Computed values

Compound; Space group; Case; measured; Functional; Result
rhombohedral Y3C2; R-3m; (11-20) plane strained biaxially by -1.6%; -; DFT-PBEsol; cell volume per atom 20 Å^3/atom
rhombohedral ScGe3BiTe6; R3m; -; -; DFT (LDA); calculated electronic band gap 0.0 eV
beta-CuCNS; R3m; -; band gap = 3.6 eV (beta, hexagonal (rhombohedral), powder, UV-visible absorption); DSH; calculated electronic band gap 4.7 eV
body-centered cubic Ag; -; under an applied pressure of 2 GPa; -; PET-OMat-S (machine-learned potential); "elastic constant C11 95.46 GPa; elastic constant C12 102.1 GPa; elastic constant C44 56.76 GPa"